DFT results

crystal, symmetry, system, functional, remark, result, experiment
AuSrO2, R-3m, -, HSE, -, D(E) averaged from about 0.2 eV below to about 0.2 eV above EF 1.382 states/eV per atom; average electron speed at the Fermi level 1.484 10⁵ m/s; elastic constant C11 39.84 GPa; elastic constant C12 71.20 GPa; elastic constant C13 52.55 GPa; elastic constant C33 137.6 GPa, -
Nb2TiSi2, P4/mbm, -, PBEsol+DMFT, -, largest lasting magnetic moment of any d shell in the paramagnetic regime 0.080 μ_B; largest instantaneous d-shell magnetic moment 1.718 μ_B; mass enhancement factor 1.115, -
CoSCl, C2/m, -, LDA, -, cell volume per atom 16.1 Å³/atom, -
SnPb3S4, Cmmm, at p = 4.5 GPa, LDA, -, cell volume per atom 22.7 Å³/atom, -
TaNaO3, Cmmm, -, AM05, -, cell volume per atom 12.8 Å³/atom, TaNaO3 (Pnma): volume = 12.54 Å³/atom (diffraction)
Sr2NH, Fd-3m, -, OFR2, -, hole effective mass mh* harmonically averaged over directions 4.185 mₑ, -
InAlGa4N6, Cmmm, -, HISS, -, calculated Eg 2.09 eV, -
PdSn3, Cmce, +0.5% biaxial strain in the (001) plane, SevenNet-0 (machine-learned potential), -, cell volume per atom 23.9 Å³/atom, unstrained PdSn3 (Cmce): volume = 22.45 Å³/atom (diffraction)
LaAgRb2Cl6, Fm-3m, (110) in-plane biaxial strain of -0.75%, GGA-PBEsol, -, calculated Eg 3.24 eV, -
Cu2ZnSiSSe3, Cm, -, PBEsol+U, -, hole effective mass mh* harmonically averaged over directions 0.320 mₑ, -
SnGeSi4N8, Pm, -0.5% axial strain in the [100] direction, r²SCAN, -, CBM effective mass 0.44 mₑ, -
Zn2Cd5Se7, R3m, (0001) in-plane biaxial strain of +1%, GGA-PBEsol, -, CBM effective mass 0.06 mₑ, -
AlMn, Pm-3m, -, LAK, -, magnetic moment 1.71 Bohr magnetons per atom, -
Cr2Ta5, C2/m, at the lattice parameters of Ta5Mo2, r2SCAN+rVV10, -, D(E) averaged from about 0.2 eV below to about 0.2 eV above EF 0.971 states/eV per atom, -
Sr12Si3GeO4, Pm, -1.5% uniaxial strain along [001], CAM-B3LYP, -, calculated Eg 3.08 eV, -
Co3NiGa2, P-3m1, -, PET-OMat-S (machine-learned potential), without LO-TO splitting, maximum zone-center phonon frequency (no LO-TO splitting) 259 cm-1, -